First-principles data

- rhombohedral Ta5Ga2C3 [R-3m, no. 166], (0001) surface plane: r²SCAN specific surface energy 2.51 J m⁻²
- orthorhombic Li2BaAs [Pmmn, no. 59]: r²SCAN+rVV10 heat of formation -0.80 eV/atom
- triclinic Ag8Mg3Ga4NbF28 [P1, no. 1]: HSE06 calculated smallest direct band-gap energy E_g,dir 2.45 eV
- GdRhTe [F-43m]: r²SCAN crystallographic density D_x 9.19 g/cm^3, energy relative to the most stable decomposition products -40 meV per atom, E_coh per atom 5.12 eV/atom
- trigonal ordered Mg0.5Hg0.5Se0.5S0.5 [P3m1, no. 156], (11-20) surface plane: r²SCAN+rVV10 specific surface energy 0.42 J m⁻²
- orthorhombic Rh5Ge2Si [Pbam, no. 55]: r²SCAN heat of formation -0.58 eV/atom
- trigonal ZnHfN2 [P3m1, no. 156]: r²SCAN crystallographic density D_x 9.37 g/cm^3, energy relative to the most stable decomposition products -69 meV per atom, E_coh per atom 5.55 eV/atom
- tetragonal CuBe2GaS4 [I-42m, no. 121]: HSE06 calculated smallest direct band-gap energy E_g,dir 3.57 eV, calculated band-gap energy (incl. SOC) 3.40 eV
- monoclinic La16CoO16Se3S8 [Cm, no. 8], (10-1) surface plane: r²SCAN specific surface energy 0.64 J m⁻²
- BaPt2Pb2 [P21/m], face: (0 0 1): r²SCAN γ_(001) for the most stable termination 0.52 J m⁻²
- tetragonal MgHf3N4 [I4/mmm, no. 139]: r²SCAN+rVV10 modulus of elasticity in shear 192 GPa, Young's modulus of elasticity 463 GPa
- hexagonal CaCoOTe [P6_3mc, no. 186], (10-10) surface plane: r²SCAN+rVV10 specific surface energy 0.51 J m⁻²
- monoclinic Ba2Zn(PO4)2 [P2_1/c, no. 14]: the study of doping limits (r²SCAN, against HSE06's band edges) CBM energy minus n-type Fermi-level pinning energy 2.16 eV
- CaFe4Al8 [I4/mmm]: r²SCAN modulus of elasticity in shear 81 GPa, Young's modulus of elasticity 192 GPa
- triclinic MgV3O6 [P1, no. 1]: r²SCAN+U volume per atom 11.2 A^3/atom
- orthorhombic Zr3SiN [Cmcm, no. 63]: r²SCAN heat of formation -1.30 eV/atom
- MgZnNiTi3O9 [P3]: r²SCAN+U (remark: the magnetic order is undecided) maximum local magnetic moment 1.69 Bohr magnetons, μ_0M 0.00 T, energy advantage of parallel spin alignment over the best alternative arrangement 0.0 meV per magnetic atom
- Ti5MoN6 [C2/m]: r²SCAN volume per atom 9.6 A^3/atom
- tetragonal Zr2N [P4_2/mnm, no. 136], (310) surface plane: r²SCAN+rVV10 specific surface energy 2.44 J m⁻²
- Ta4Ni9Cu3 [Pmm2]: r²SCAN magnetic moment 0.00 μB per atom
- monoclinic Bi12CuIn3O28 [C2, no. 5]: r²SCAN calculated band-gap energy 0.87 eV
- tetragonal KNb4O6 [P4/mmm, no. 123]: r²SCAN volume per atom 12.9 A^3/atom [measured: volume 12.86 Å³/atom (diffraction)]
- Na3AsSe3 [P213], neutral As vacancy: r²SCAN+rVV10 M_tot(with vacancy) − M_tot(pristine) 1 Bohr magnetons
- monoclinic calcium metavanadate [C2/m, no. 12]: the study of doping limits (r²SCAN, against HSE06's band edges) CBM energy minus n-type Fermi-level pinning energy 0.45 eV, p-type dopability limit above the valence band edge 1.96 eV
- cubic WAl6Ge [Pm-3, no. 200], (100) surface plane: r²SCAN r2SCAN molecular adsorption energy of N2 -0.15 eV
- quartz-type gallium arsenate: r²SCAN crystallographic density D_x 4.20 g/cm^3, energy relative to the most stable decomposition products -60 meV per atom, E_coh per atom 4.50 eV/atom [measured: density 4.2 g/cm³ (hexagonal, calculated from X-ray cell)]
- Ge3N4 [P31c], Ga on Ge's site: the study of a defect (r²SCAN, along one configuration coordinate) full width at half maximum of the defect emission at room temperature 0.53 eV, Huang-Rhys factor of the defect 12.3
- tetragonal SrZn3Ga [I-4m2, no. 119]: r²SCAN volume per atom 20.1 A^3/atom
- orthorhombic HgIn4Se3 [Pmn2_1, no. 31], (211) surface plane: r²SCAN+rVV10 specific surface energy 0.39 J m⁻²
- PbCuPdSe3 [P212121]: r²SCAN volume per atom 23.1 A^3/atom
- tetragonal CaScIn6 [P4/mmm, no. 123]: r²SCAN heat of formation -0.40 eV/atom
- orthorhombic lanthanum chromium triantimonide [Pbcm, no. 57]: r²SCAN+rVV10 crystallographic density D_x 7.13 g/cm^3, energy relative to the most stable decomposition products 25 meV per atom, E_coh per atom 3.93 eV/atom, N(E_F) 0.43 per eV per atom